Simulation summary

According to PBEsol, BaCdSb2 in I4/mmm (-3% biaxial strain in the (001) plane) has a volume per atom of 30 Å³/atom.
At the PBEsol level, In4AlAs5 in I-4m2 shows an a of 4.249 Å, a lattice constant c of 29.96 Å, a mass per unit volume of 5.285 g/cc, a mean nearest-neighbour (NN) spacing of 2.586 Å, a shortest As–X distance (X in the first shell) of 2.496 Å and a distance from As to its farthest first-shell neighbor of 2.633 Å.
At the PBE level, NbZn3 in Pm-3m (on the lattice of VZn3) shows an elastic modulus C44 of 136.4 GPa, a Poisson's ratio (Voigt–Reuss–Hill average) of 0.268, a polycrystalline longitudinal sound velocity of 6.159 km/s, a speed of sound (shear waves, polycrystal) of 3.470 km/s and a Debye temperature from elastic wave velocities of 477.9 K.
According to PBEsol, Pt2MnGa in Fm-3m (on the lattice of Co2MnGa) has an electronic DOS in a window of about ±0.2 eV centered on the Fermi energy of 0.621 states/eV per atom, an average Fermi velocity of 4.445 10⁵ m/s, a DOS spin polarization near E_F of -38.69 %, an elastic modulus C11 of 440.4 GPa, an elastic modulus C12 of 669.5 GPa and an elastic modulus C44 of 240.9 GPa.
According to r²SCAN+D3(BJ), GeSi3O8 in P321 (P321 order with 12% unlike pairs) (remark: doubtful: it includes the strain energy of another functional's geometry) has a ΔE vs. P3 order of -5.002 meV/atom.
At the r²SCAN+D3(BJ)-ATM level, alpha-SnO in P4/nmm (started as Cmce) shows a bulk modulus of 43 GPa. Measurements on it find a bulk modulus of 35 GPa (powder, energy-dispersive X-ray diffraction under pressure).
At the B3LYP level, γ-trilithium vanadate (+3% uniaxial strain along [001]) shows a theoretical E_gap of 5.7 eV. Experiment gives unstrained Li3VO4 (Pmn21) an optical gap of 3.87 eV (single crystal, UV-visible transmission edge).
According to PBE, V6Ir7Ga8Al8 in I4mm has a volume per atom of 15 Å³/atom.
According to LDA, SrTaNb2O6 in Amm2 (remark: doubtful) has an electronic DOS in a window of about ±0.2 eV centered on the Fermi energy of 0.330 states/eV per atom.
At the PET-OMat-S (machine-learned potential) level, HgMg4Te5 in I-4 shows a modulus of rigidity (Hill average) of 10.30 GPa, an isotropic Young's modulus in the Voigt–Reuss–Hill (VRH) scheme of 28.00 GPa, an elastic modulus C11 of 44.37 GPa, an elastic modulus C12 of 25.81 GPa, an elastic modulus C13 of 29.17 GPa and an elastic modulus C33 of 41.25 GPa.
According to AM05, Ge2Sc2Te5 in R3m (remark: doubtful) has an electronic DOS in a window of about ±0.2 eV centered on the Fermi energy of 0.208 states/eV per atom.
At the PET-OMat-S (machine-learned potential) level, CuZr in Cm shows a volume per atom of 17 Å³/atom.
At the revPBE level, zirconium disilicide in Cmcm (+1% biaxial strain in the (001) plane) shows an electronic DOS in a window of about ±0.2 eV centered on the Fermi energy of 0.237 states/eV per atom.
According to PBE, NaGeN in P63mc (on the lattice of AgGeN) has a mean nearest-neighbour (NN) spacing of 2.165 Å and a mean Na-site bond distance (CN = 13) of 2.979 Å.
At the PET-MAD-S 1.6 (machine-learned potential) level, SnSiGe2 in Pm shows a ΔE relative to the Pm ordered structure (56% unlike pairs) of 10.73 meV/atom.
At the LDA level, ReTe2 in Pa-3 (remark: doubtful: it includes the strain energy of another functional's geometry) shows a total energy per atom referenced to the 2H (trigonal prismatic) polymorph of 16.01 meV/atom.
At the revPBE level, 2H-CuGaO2 in P63/mmc shows a volume per atom of 12 Å³/atom. When CuGaO2 (R-3m) is measured, the volume is 11.32 Å³/atom (diffraction).
At the GFN1-xTB (tight binding) level, InGaPAs in R3m (+1.5% uniaxial strain along [0001], other dimensions held) (remark: without LO-TO splitting) shows an ω_max(Γ) of 306 cm⁻¹.
According to PBE+D3(BJ), CdI2-type magnesium dibromide has a volume per atom of 26 Å³/atom.
According to r2SCAN, CoBi2O4 in P42/mbc has a magnetization M of 0.0 Bohr magnetons per atom.
According to PBEsol, TiWN2 in P-6m2 (P-6m2 order with 8% unlike pairs) has a theoretical E_gap of 0.0 eV.
At the LDA level, Ta2SbVO10 in Pm shows a volume per atom of 11 Å³/atom.
At the r2SCAN level, W3MoO12 in Amm2 (+2.4% uniaxial strain along [010]) (remark: doubtful) shows a CBM effective mass of 0.26 m0.
According to PET-OMat-S (machine-learned potential), In2PAs in R3m has a volume per atom of 28 Å³/atom.
According to PBEsol, CuZnS2 in P3m1 (+3% biaxial strain in the (0001) plane, other dimensions held) has an electronic DOS in a window of about ±0.2 eV centered on the Fermi energy of 0.507 states/eV per atom, an average Fermi velocity of 3.689 10⁵ m/s, a strain energy per atom of 18.26 meV/atom and a mean in-plane stress (negative in compression) of 5.071 GPa.
According to PET-OMat-S (machine-learned potential), InGaAlAs3 in P63mc has a ΔE_f of -0.3 eV atom⁻¹.
According to PET-OMat-S (machine-learned potential), SnSiO4 in C2221 has a volume per atom of 17 Å³/atom.
According to PBE, TaNbMn2Ru4 in R-3m (-3% biaxial strain in the (0001) plane) has an a of 4.249 Å, a lattice constant c of 22.02 Å, a mass per unit volume of 11.40 g/cc, a mean nearest-neighbour (NN) spacing of 2.617 Å, a shortest Ru–X distance (X in the first shell) of 2.614 Å and a distance from Ru to its farthest first-shell neighbor of 2.762 Å.
At the SevenNet-0 (machine-learned potential) level, HgZnSTe in P3m1 (at 1.5 GPa) shows a volume per atom of 27 Å³/atom.
According to r2SCAN, Cd2TiSnO6 in R3 (+0.8% biaxial strain in the (0001) plane) has a volume per atom of 13 Å³/atom.
According to HSE06, a two-dimensional structure of MoSeTe (remark: doubtful) has an electron affinity of 4.2 eV.
According to GW (G0W0@PBE), scandium orthoniobate in P-4m2 has a theoretical E_g (direct) of 3.108 eV. Experimentally, ScNbO4 (P2/c) has an optical gap of 4.8 eV (from a fit with excitons, not a Tauc plot, at room temperature, by diffuse reflectance, on a powder).